{"formula": "fcc Ag(311) slab", "case": "8.6 Å thick", "xc": "HSE06", "average DOS within approximately ±0.2 eV of the Fermi level [states/eV per atom]": 0.254}
{"formula": "WC-type NbN", "case": "germanium dopant on a niobium site, 1 of 18 replaced", "xc": "r²SCAN", "average DOS within approximately ±0.4 eV of the Fermi level [states/eV per atom]": 0.228}
{"formula": "MgCdZnSe3(010) slab", "sg": "Imm2", "case": "8.3 Å thick", "xc": "PBEsol+D3", "E_vac − E_VBM [eV]": 5.90}
{"formula": "Zr2Co2Sn", "sg": "Cmmm", "xc": "LDA", "cell volume per atom [Å³/atom]": 16.5}
{"formula": "LaRhNiSnAs", "sg": "P4/nmm", "case": "(100) surface, 6.4 Å film", "xc": "HSE06", "remark": "doubtful: the cell's symmetry or starting geometry may have kept it from a lower structure", "electron work function [eV]": 3.91}
{"formula": "CdHg6SeTe6", "sg": "Imm2", "xc": "r²SCAN", "cell length a [Å]": 4.605, "unit cell dimension b [Å]": 32.22, "cell parameter along the c axis [Å]": 6.513}
{"formula": "Hf2Pt8AlNi5", "sg": "C2/m", "case": "close dopant pair", "xc": "PET-OMat-S (machine-learned potential)", "remark": "doubtful: the cells may differ in a second way, such as a distortion that only some of them made, so their differences needn't come from the stated change", "pair interaction energy (negative = attractive) [eV]": 0.077}
{"formula": "Ca2AgZn2P3", "sg": "P6_3/mmc", "case": "neutral missing silver atom, 48-atom cell, μi = μi(pure element)", "xc": "optPBE-vdW", "remark": "doubtful: it includes the strain energy of another functional's geometry", "formation energy [eV]": -0.27}
{"formula": "Be2Zn3S3Se2", "sg": "R3m", "case": "neutral S vacancy (next to 1 Be and 3 Zn), 40-atom cell, from the pure elements", "xc": "PBEsol", "formation energy [eV]": 3.83}
{"formula": "Mg5YPt", "sg": "Cmcm", "case": "Zn substituting for Pt, 1 in 6", "xc": "HSE06", "ΔE_sub [eV]": 2.42}
{"formula": "In3Te", "sg": "R-3m", "xc": "HSE06", "theoretical bandgap [eV]": 0.00}
{"formula": "HfPd14Ag", "sg": "P4/mmm", "case": "neutral missing palladium atom (site 1 of 5), 32-site supercell", "xc": "r²SCAN", "mean outward displacement of first-shell atoms from the defect site [Å]": -0.039, "max. displacement of host atoms [Å]": 0.045}
{"formula": "K2MnH6", "sg": "Fm-3m", "case": "rhenium dopant on a manganese site, 1 of 4 replaced", "xc": "PBEsol", "net magnetic moment of the simulation cell (spin only) [μB]": 10, "maximum local spin moment [μB]": 2.469}
{"formula": "ordered Hf0.75Zr0.25Ru", "sg": "Pmmm", "xc": "r²SCAN", "cell length a [Å]": 3.243, "unit cell dimension b [Å]": 4.573, "cell parameter along the c axis [Å]": 9.148}
{"formula": "Zr2NbPt9", "sg": "P4/mmm", "xc": "HSE06", "average DOS within approximately ±0.4 eV of the Fermi level [states/eV per atom]": 0.498}
{"formula": "NpO2(110) slab", "sg": "Fm-3m", "case": "9.4 Å thick", "xc": "HSE06", "magnetic moment [Bohr magnetons per atom]": 1.00}
{"formula": "Au6In2Sn(100) slab", "sg": "C2/m", "case": "6.5 Å thick", "xc": "r²SCAN", "average DOS within approximately ±0.2 eV of the Fermi level [states/eV per atom]": 0.286}
{"formula": "Nb2O5", "sg": "Pmmn", "experimental value": "Nb2O5 (C2/c): volume 11.91 Å³/atom (diffraction)", "xc": "rVV10", "cell volume per atom [Å³/atom]": 14.4}
{"formula": "La2AlSi", "sg": "Amm2", "case": "(010) surface, 4.5 Å film", "xc": "r2SCAN+SOC", "surface energy per unit area [J/m2]": 1.11}
{"formula": "YAlSi2", "sg": "P-3m1", "xc": "r²SCAN", "average DOS within approximately ±0.2 eV of the Fermi level [states/eV per atom]": 0.271}
{"formula": "NbMo3S8", "sg": "Cm", "case": "sheet, 1 layer", "xc": "r²SCAN", "average DOS within approximately ±0.2 eV of the Fermi level [states/eV per atom]": 0.270}
{"formula": "Pb5CdS6", "sg": "P-3m1", "xc": "PBEsol", "remark": "doubtful", "average electron effective mass [m_0]": 0.23}
{"formula": "CsCl-type VRu(110) slab", "case": "10.5 Å thick", "xc": "r²SCAN", "electron work function [eV]": 4.67}
{"formula": "Ti2WAl9", "sg": "Fmmm", "xc": "PBEsol", "heat of formation [eV per atom]": -0.34}